Calculated properties

DFT-r2SCAN run on Ra3BaO4 (Cmmm) finished: theoretical density = 7.949 g/cm3, average nearest-neighbor distance = 2.826 Å, unit-cell edge length a = 8.042 Å, lattice parameter b = 11.37 Å, lattice parameter c = 4.019 Å, average nearest-neighbor distance at the 6-coordinate Ba site = 2.813 Å
DFT-r2SCAN run on IrTa (#62) finished: room-temperature resistivity = 51 μΩ-cm
WC run on AlNaS₂ (#119) (remark: doubtful: it includes the strain energy of another functional's geometry) finished: formation energy = -1.2 eV atom⁻¹
DFT-HSE06 run on Al₃HfN₃Zr₅ (#8), lattice fixed to that of HfZr₅Ga₃N₃ finished: near-Fermi-level density of states (DOS, window half-width ≈ 0.4 eV) = 0.307 states/eV per atom
Stillinger-Weber (force field) run on Hg2Cd3S4Se (R3m), +3% biaxial strain in the (0001) plane (remark: without LO-TO splitting) finished: highest-frequency Γ mode without LO–TO splitting = 360 cm^-1
DFT-PBEsol run on TiIrP (F-43m) finished: calculated lowest direct band-gap energy E_dir = 1.516 eV
r2SCAN+rVV10 run on Hf3PtS3Se5 (P3m1), -2% biaxial strain in the (0001) plane finished: unit-cell edge length a = 3.613 Å, lattice parameter c = 23.94 Å, theoretical density = 7.492 g/cm3, average nearest-neighbor distance = 2.553 Å, shortest Se–neighbor distance in the first coordination shell = 2.481 Å, largest Se–ligand distance in the first coordination shell = 2.654 Å
DFT-r2SCAN run on Al₂CuRh (#123) (remark: doubtful: the cell and its end members may not have kept one structure) finished: excess enthalpy over a mechanical mixture of Pm3̄m RhAl and Pm3̄m CuAl = -24.42 meV per atom
BEEF-vdW run on Ni₃Si₂Zr (#191) finished: near-Fermi-level density of states (DOS, window half-width ≈ 0.2 eV) = 0.920 states/eV per atom, spin polarization ratio near the Fermi energy = -18.80 %, max. atomic spin moment ms = 0.239 Bohr magnetons
DFT-r2SCAN run on TiRu2RhAl2 (P4mm) finished: theoretical density = 8.230 g/cm3, average nearest-neighbor distance = 2.585 Å, unit-cell edge length a = 3.023 Å, lattice parameter c = 8.985 Å, average nearest-neighbor distance at the 14-coordinate Ti site = 2.798 Å
DFT-HSE06 run on MoGe2 (P6222) finished: volume per atom = 15 Å³ per atom; vs experiment: MoGe2 (Pnma): volume = 15.65 Å³/atom (diffraction)
DFT-r2SCAN run on B₂NP (#115), -2% isotropic strain within the (001) plane finished: calculated lowest direct band-gap energy E_dir = 0.687 eV
DFT-HSE06 run on F₆Li₂MoNa (#148), -3% uniaxial strain parallel to [0001] finished: calculated Eg = 4.6 eV
rVV10 run on C₄CuN₄Ni (#63) (remark: doubtful) finished: effective mass of electrons = 1.65 mₑ
DFT-r2SCAN run on BeSe₄Zn₃ (#115) finished: theoretical density = 5.080 g/cm3, average nearest-neighbor distance = 2.382 Å, unit-cell edge length a = 3.906 Å, lattice parameter c = 11.16 Å, average nearest-neighbor distance at the 4-coordinate Se site = 2.402 Å
r2SCAN+D3(BJ) run on ordered SrCaMgSb₀.₅As₀.₅P (#8) finished: excess enthalpy over a mechanical mixture of Cm Sr₂Ca₂Mg₂AsP₃ and Cm Sr₂Ca₂Mg₂Sb₃As = 10.86 meV per atom